Task: estimate the r²SCAN+rVV10 result for Ru₂AgP₃ (space group #62).
Answer: D_calc 7.47 g/cm³, energy relative to competing phases 252 meV atom⁻¹, atomisation energy per atom 4.84 eV/atom and DOS at the Fermi level 0.23 per eV per atom

Q: What does r2SCAN give for Co₂B (space group #63)?
A: The bulk elastic modulus is 242 GPa.

Q: What does r²SCAN+rVV10 fit to orders, Monte Carlo give for GdIBr (space group P63mc)?
A: The TC from Jij fitted to energies of spin configurations is 312 K.

Task: estimate the r2SCAN result for Cr3Co7Ga6 (space group P4/mmm).
Answer: volume per atom 11.8 Å³ per atom

Task: estimate the r2SCAN result for the (011) surface of CoPd5Si2 (space group P-1).
Answer: surface formation energy 1.46 J/m2

Task: estimate the r²SCAN+U result for CaAgCoF₆ (space group #9).
Answer: computed minimum direct band gap 0.84 eV

Q: What does r2SCAN give for ReRu₃Si₄ (space group #146)?
A: The total magnetic moment per atom is 0.00 Bohr magnetons per atom.

Task: estimate the r2SCAN result for a (100)-oriented ScTiCo₆ surface (space group #225) (remark: perhaps lowered by a distortion).
Answer: surface formation energy 1.99 J/m2

Q: What does r²SCAN+rVV10 give for Mg₃VN₂Se₂ (space group #63) (remark: the magnetic order is undecided)?
A: The total magnetic moment per atom is 0.00 Bohr magnetons per atom.

Q: What does r²SCAN+rVV10 give for Cu₃AlP₂ (space group #25)?
A: The volume per atom is 15.3 Å³ per atom.

Q: What does r2SCAN give for TaCrC (space group #123)?
A: The volume per atom is 11.9 Å³ per atom.

Task: estimate the r2SCAN result for α-WC.
Answer: volume per atom 10.4 Å³ per atom
In experiments on it, the volume is 10.32 Å³/atom (diffraction).

Task: estimate the HSE06 result for LiCuFeNbO5 (space group C2).
Answer: computed minimum direct band gap 2.03 eV

Q: What does r²SCAN+rVV10 give for FePS₃ (space group #12)?
A: The saturation magnetic polarisation Js is 0.00 T and the lowest energy among non-FM spin configurations, referenced to FM is -71 meV per magnetic atom.

Q: What does r²SCAN+rVV10 give for LaYIrO₅ (space group #4)?
A: The D_calc is 8.46 g/cm³, the energy relative to competing phases is 60 meV atom⁻¹, the atomisation energy per atom is 6.53 eV/atom and the DOS at the Fermi level is 0.24 per eV per atom.

Task: estimate the PBEsol+DMFT at 600 K with a fixed double counting, paramagnetic result for LaFe4Al8 (space group P1) (double counting: fixed, kelvin: 600).
Answer: long-lived local magnetic moment (DMFT) 1.90 Bohr magnetons and instantaneous local moment (DFT+DMFT) 2.38 Bohr magnetons

Q: What does r²SCAN+U give for Fe₁₀V₉O₃₀ (space group #1)?
A: The formation energy from the elements is -2.06 eV/atom.

Task: estimate the r2SCAN result for ScTiMn₄ (space group #160).
Answer: shear modulus of elasticity 71 GPa and Young's modulus of elasticity 150 GPa

Task: estimate the r²SCAN+rVV10 result for HfOSe (space group P213).
Answer: formation energy from the elements -2.66 eV/atom

Q: What does PBEsol give for Y4Fe3CoB4 (space group P-42m)?
A: The shear modulus of elasticity is 52 GPa and the Young's modulus of elasticity is 123 GPa.

Q: What does r²SCAN+rVV10 give for CoIr₂S₅ (space group #12)?
A: The D_calc is 7.62 g/cm³, the energy relative to competing phases is 65 meV atom⁻¹, the atomisation energy per atom is 4.92 eV/atom and the DOS at the Fermi level is 0.39 per eV per atom.

Task: estimate the r2SCAN result for a (100)-oriented CrS surface (space group #194).
Answer: work function φ 4.62 eV

Task: estimate the r2SCAN result for a (101)-oriented YTi₄Mn₂ surface (space group #139).
Answer: work function φ 3.61 eV

Q: What does r²SCAN+rVV10 give for Ta2Te5 (space group C2/m)?
A: The D_calc is 8.45 g/cm³, the energy relative to competing phases is 21 meV atom⁻¹, the atomisation energy per atom is 4.53 eV/atom and the DOS at the Fermi level is 0.12 per eV per atom.